Calculated properties

Q: What does r2SCAN give for Hf5Al2N3 in R-3m (+0.5% uniaxial strain along [11-20])?
A: The lattice constant c is 50.78 Å, the density is 11.06 g/cm³, the mean distance to the nearest neighbour is 2.378 Å, the shortest distance from Hf to its first shell of neighbours is 2.232 Å, the longest distance from Hf to its first shell of neighbours is 2.285 Å and the mean transverse strain is -0.113 %.

Q: What does r2SCAN give for In7P5As2 in I-4m2 (+4.5% biaxial strain in the (100) plane)?
A: The lattice constant c is 43.57 Å, the density is 4.659 g/cm³, the mean distance to the nearest neighbour is 2.612 Å, the shortest distance from P to its first shell of neighbours is 2.593 Å, the longest distance from P to its first shell of neighbours is 2.654 Å and the strain normal to the (100) plane is -2.487 %.

Task: estimate the HSE06+D3 result for ZrP2O6H2 in P-3m1 (remark: doubtful: two programs disagree under rev-vdW-DF2).
Answer: lattice constant c 5.517 Å
In the lab, ZrP2O6H2 (P-3m1) shows a = 5.418, c = 5.579 Å (diffraction).

Q: What does PBEsol give for VMn2Ge in P4/mmm (-2.4% biaxial strain in the (100) plane)?
A: The lattice constant c is 2.875 Å, the density is 8.609 g/cm³, the mean distance to the nearest neighbour is 2.410 Å, the shortest distance from Ge to its first shell of neighbours is 2.410 Å, the longest distance from Ge to its first shell of neighbours is 2.482 Å and the strain normal to the (100) plane is 2.095 %.

Task: estimate the r2SCAN result for CuNiAl₁₂ in R3̄ (-0.5% uniaxial strain along [11-20]).
Answer: lattice constant c 13.59 Å, density 3.545 g/cm³, mean distance to the nearest neighbour 2.696 Å, shortest distance from Cu to its first shell of neighbours 2.740 Å and longest distance from Cu to its first shell of neighbours 2.782 Å

Task: estimate the r2SCAN result for vanadium(II) selenide in P6₃/mmc (-1.2% biaxial strain in the (10-10) plane) (remark: not the ground state).
Answer: lattice constant c 6.124 Å, density 5.681 g/cm³, mean distance to the nearest neighbour 2.663 Å, shortest distance from Se to its first shell of neighbours 2.663 Å, longest distance from Se to its first shell of neighbours 2.678 Å and strain normal to the (10-10) plane 0.961 %
As measured, unstrained VSe (NiAs type, P63/mmc) has a = 3.66, c = 5.95 Å.

Q: What does r2SCAN give for ScTiHf2Pd12 in I4/mmm (-0.5% uniaxial strain along [100])?
A: The lattice constant c is 15.86 Å, the density is 11.60 g/cm³, the mean distance to the nearest neighbour is 2.771 Å, the shortest distance from Hf to its first shell of neighbours is 2.785 Å, the longest distance from Hf to its first shell of neighbours is 2.817 Å and the mean transverse strain is 0.144 %.

Q: What does r2SCAN give for Li₂HgSnS₂Te₂ in Fmm2 (remark: doubtful: two programs disagree under PBEsol)?
A: The lattice constant c is 11.94 Å.

Q: What does r2SCAN give for SrAgAl₃Ga₃ in P4mm (-0.5% biaxial strain in the (100) plane)?
A: The lattice constant c is 7.991 Å, the density is 4.989 g/cm³, the mean distance to the nearest neighbour is 2.685 Å, the shortest distance from Ag to its first shell of neighbours is 2.604 Å, the longest distance from Ag to its first shell of neighbours is 2.668 Å and the strain normal to the (100) plane is 0.406 %.

Q: What does r2SCAN give for Pb₃CdSe₂Te₂ in R3̄m (+1.5% biaxial strain in the (11-20) plane)?
A: The lattice constant c is 43.85 Å, the density is 7.763 g/cm³, the mean distance to the nearest neighbour is 3.070 Å, the shortest distance from Pb to its first shell of neighbours is 3.092 Å, the longest distance from Pb to its first shell of neighbours is 3.277 Å and the strain normal to the (11-20) plane is -1.566 %.

Q: What does r²SCAN+D3(BJ) give for ZrS₂O₆ in P3̄m1 (remark: doubtful: two programs disagree under rev-vdW-DF2)?
A: The lattice constant c is 5.320 Å.

Task: estimate the r²SCAN+D3(BJ) result for zinc selenate in I4₁/a (remark: doubtful: two programs disagree under rev-vdW-DF2).
Answer: lattice constant c 13.63 Å